Formula & Symmetry & Case & observed & Theory & Remark & Result \\
\hline
zinc-blende boron antimonide & - & - & - & DFT (LDA) & - & formation energy 0.36 eV/atom \\
defect chalcopyrite CdIn2Te4 & I-4 & - & a = 6.205, c = 12.401 Å (X-ray diffraction) & HSE06+D3 & - & lattice constant a 6.185 Å; lattice constant c 12.265 Å \\
cubic BaSnO3 & Pm-3m & - & - & BLYP & - & elastic constant C33 223 GPa; elastic constant C44 86.0 GPa; elastic constant C66 86.0 GPa \\
orthorhombic samarium aluminate & - & - & - & DFT-HSE06 & - & electronic permittivity 3.92 \\
NbPt3 & P21/m, monoclinic & - & b = 5.537 Å (on the paper's own axes) & HSEsol & - & lattice constant a 4.845 Å; lattice constant b 5.510 Å; lattice constant c 9.242 Å; cell angle β 100.75 degrees \\
Rb2CuVS4 & Fddd, orthorhombic & - & volume 26.55 Å³/atom (293 K, diffraction) & rev-vdW-DF2 & - & volume 26.0 Å³/atom \\
zircon-type terbium phosphate & - & - & - & RPBE & 4f levels left out & calculated least direct gap 5.80 eV \\
Heusler Ni2TiGa & Fm-3m & - & volume 12.71 Å³/atom (diffraction) & AM05 & - & volume 12.2 Å³/atom \\
natalyite (NaVSi2O6) & - & - & - & r²SCANh & - & isotropic shear modulus 77.4 GPa; isotropic Young's modulus 194 GPa; isotropic Poisson's ratio 0.250; elastic constant C11 234 GPa; elastic constant C12 95.9 GPa; elastic constant C13 56.5 GPa \\
beta-Ga2O3 & C2/m & on the r2SCAN structure & refractive index 1.93 & r²SCAN with independent particles and G0W0's gap, at long wavelengths & - & refractive index 1.82; birefringence 0.0240 \\
livingstonite HgSb4S8 & - & using the r2SCAN-rVV10 relaxed structure & band gap 1.68 eV & PBEsol-1/2 & - & calculated band gap 2.03 eV \\
lead(II) oxide (PbO) & P4/nmm, tetragonal & using the r2SCAN-rVV10 relaxed structure & refractive index 2.61 (litharge), size of the birefringence 0.13 (litharge, at 671 nm, ordinary minus extraordinary index, Li light) & DFT-r2SCAN & of the electrons alone, at long wavelengths & refractive index 2.46; birefringence 0.112 \\
La3LuSe6 & Pnnm & on the r2SCAN+rVV10 structure & band gap 1.26 eV (powder, diffuse reflectance) & LC-ωPBE & - & calculated band gap 5.37 eV \\
6H-B Ba3NiSb2O9 & - & - & - & revPBE+D3 & of the electrons alone, at long wavelengths & refractive index 2.42; birefringence 0.0634 \\
strontium azide (Sr(N3)2) & Fddd, orthorhombic & - & - & RPBE & - & electronic permittivity 2.73 \\
La3CuGeSe7 & P63 & - & - & DFT-r2SCAN & - & cohesive energy 4.75 eV per atom \\